Q: What does HSE give for Cs3Sc2Cl9 (R3m)?
A: The calculated band gap is 5.25 eV.

Task: estimate the HSE result for Mg3OsH6 (Cc).
Answer: calculated band gap 1.92 eV

Q: What does r²SCAN give for Cs2Mg4SiSb2 (I4/mmm, no. 139)?
A: The calculated band gap is 0.88 eV.

Experiment gives Ag3PS4 (Pmn21) an optical gap of 2.43 eV (at room temperature, by diffuse reflectance).
Task: estimate the HSE result for Ag3PS4 (Pmn21).
Answer: calculated band gap 2.25 eV

Task: estimate the DD-r2SCANH with spin-orbit coupling result for yttrium hafnium oxide (Y4Hf3O12) (P-1, no. 2).
Answer: calculated band gap 7.28 eV

Q: What does HSE give for BaMgSiS4 (P-42m, no. 111)?
A: The calculated band gap is 4.50 eV.

Q: What does HSE give for Mg5TeO6(TeO3)2 (P3, no. 143)?
A: The calculated band gap is 4.86 eV.

Task: estimate the r²SCAN result for scandium vanadium carbide (ScVC2) (R-3m, no. 166) (without spin polarization).
Answer: calculated band gap 0.00 eV

Task: estimate the DD-RSH-CAM with spin-orbit coupling result for rubidium potassium silver arsenide (RbKAgAs) (Ama2, no. 40).
Answer: calculated band gap 2.21 eV

Task: estimate the r2SCAN+rVV10 result for Ta2NbS6 (P63/mcm).
Answer: calculated band gap 0.00 eV

Q: What does HSE give for LaB3O6 (C2/c)?
A: The calculated band gap is 7.46 eV.

When BaCuSF (P4/nmm) is measured, the band gap is 3.2 eV (optical measurement).
Q: What does DD-r2SCANH with spin-orbit coupling give for BaCuSF (P4/nmm, no. 129)?
A: The calculated band gap is 3.29 eV.

Task: estimate the HSE result for PmSI (Pmmn, no. 59) (remark: 4f levels left out).
Answer: calculated band gap 3.44 eV

Q: What does r2SCAN0 give for CsMgAlF6 (Imma)?
A: The calculated band gap is 10.80 eV.

Q: What does HSE give for sodium telluride (Na5Te3) (I4/m, no. 87)?
A: The calculated band gap is 2.23 eV.

Q: What does GGA-PBE give for cesium barium sulfide (Cs4BaS3) (Cmcm, no. 63)?
A: The calculated band gap is 1.50 eV.